DFT results

compound & space group & system & lab value & functional & remark & result \\
\hline
MnMgSeTe & Pmm2, orthorhombic & - & - & PBE0 & - & maximum local spin moment 4.464 Bohr magnetons \\
defect chalcopyrite CdIn2Te4 & I-4 & - & electron mass = 0.15 m_e (approximate, nearly independent of composition across the CdIn2Se4-CdIn2Te4 alloys, thermoelectric power) & DFT (LDA) & - & CBM effective mass 0.08 m_e \\
Rb3Au3Sb2 & R-3m & - & - & PBEsol+D3(BJ) & - & m$_h$* (harmonic average over directions) 0.293 m_e \\
NbLi$_2$AsO$_6$ & R3, rhombohedral & +1.5% uniaxial deformation along [0001] & - & DFT (PBEsol) & - & CBM effective mass 1.09 m_e \\
GeSb$_2$Te$_4$ & - & two-dimensional (2D) nanosheet & - & DFT (PBE) & doubtful & E$_{vac}$ − E$_{VBM}$ 4.6 eV \\
Zr2S3Se & - & sheet, +1.6% biaxial strain in its plane & - & GFN1-xTB (tight binding) & - & elastic strain energy 5.677 meV atom⁻¹; average in-plane stress σ$_{2D}$ (+ tensile, − compressive) 1.437 N/m \\
InAu$_2$Lu & Fm-3m, cubic & - & - & vdW-DF-C09 & - & DOS near E$_F$ (about ±0.2 eV) 0.417 states/eV per atom; average Fermi velocity 8.997 10⁵ m/s \\
Mo$_2$SeTe$_3$ & P3m1, trigonal & - & - & PBE+D3(BJ) & - & heat of formation -0.4 eV/atom \\
Ni$_2$Ta & I4/mmm, tetragonal & (100) in-plane biaxial strain of +1.5% & unstrained Ni2Ta (I4/mmm): volume = 13.11 Å³/atom (diffraction) & EAM (force field) & - & volume per atom 13 Å^3/atom \\
NbTiO$_4$ & Cmmm, orthorhombic & - & - & DFT (PBEsol) & - & DOS near E$_F$ (about ±0.2 eV) 0.580 states/eV per atom \\
In3Ga2AlSb6 & Cm & +0.75% biaxial strain in the (001) plane & - & DFT (PBEsol) & - & volume per atom 32 Å^3/atom \\
Sn$_4$PbS$_5$ & I4/mmm, tetragonal & +2% uniaxial deformation along [001] & - & DFT (PBEsol) & - & volume per atom 24 Å^3/atom \\
MnCdS$_2$ & P-3m1, trigonal & - & - & SevenNet-l3i5 (machine-learned potential) & not the ground state & B$_0$ 71 GPa \\
rhombohedral perovskite AlLaO$_3$ & - & (11-20) in-plane biaxial strain of +2% & unstrained AlLaO3 (rhombohedral perovskite, R-3c): static permittivity = 24 (approximate value) & DFT (PBEsol) & - & static k value 30 \\
NiCoTe$_2$ & P-3m1, trigonal & at 10 GPa & - & DFT (PBE) & - & DOS near E$_F$ (about ±0.2 eV) 0.695 states/eV per atom; average Fermi velocity 3.614 10⁵ m/s \\
Ni$_4$Si$_3$Ge & Pm, monoclinic & +3% uniaxial deformation along [100] & - & DFT (PBE) & doubtful: the k-mesh, or the interpolation on it, may be too coarse & DOS near E$_F$ (about ±0.2 eV) 0.294 states/eV per atom \\
WHfSe$_2$Te$_2$ & - & two-dimensional (2D) nanosheet & - & DFT (LDA) & - & DOS near E$_F$ (about ±0.2 eV) 0.604 states/eV per atom \\
SnRh$_2$V & I4/mmm, tetragonal & (001) in-plane biaxial strain of +1% & - & SCAN & - & DOS near E$_F$ (about ±0.2 eV) 0.674 states/eV per atom; average Fermi velocity 3.165 10⁵ m/s; spin polarization around the Fermi energy 60.41 %; maximum local spin moment 1.672 Bohr magnetons; elastic strain energy 2.019 meV atom⁻¹; mean in-plane stress (negative in compression) 2.479 GPa \\
PtNi2 & I4/mmm & - & - & DFT (PBE) & - & length of lattice vector a 2.682 angstrom; c-axis length 10.53 angstrom; density 13.70 g/cm^3; average nearest-neighbour interatomic distance 2.530 angstrom; shortest center-to-vertex distance in the Ni coordination polyhedron 2.474 angstrom; maximum distance from Ni to its first-shell neighbors 2.682 angstrom \\
PbSnGe$_2$ & P-4m2, tetragonal & (110) in-plane biaxial strain of -1.5% & - & optB86b-vdW & doubtful & DOS near E$_F$ (about ±0.2 eV) 0.127 states/eV per atom \\
SnSi$_3$ & R3m, rhombohedral & - & - & DFT (PBEsol) & doubtful: the gap is so narrow that the bands may be crossed or inverted & calculated bandgap energy 0.1 eV \\
HfSi$_2$O$_6$ & C222, orthorhombic & at 3 GPa & - & DFT (PBEsol) & - & calculated lowest direct bandgap 5.257 eV \\
GaCuSSe & Cc, monoclinic & - & GaCuSSe (I-42d): optical gap = 1.92 eV (temperature not clearly stated, probably 77 K, absorption) & RPBE & - & calculated lowest direct bandgap 0.387 eV \\
Ge$_2$SiN$_4$ & P2$_1$/m, monoclinic & - & - & DFT (PBE) & - & volume per atom 12 Å^3/atom \\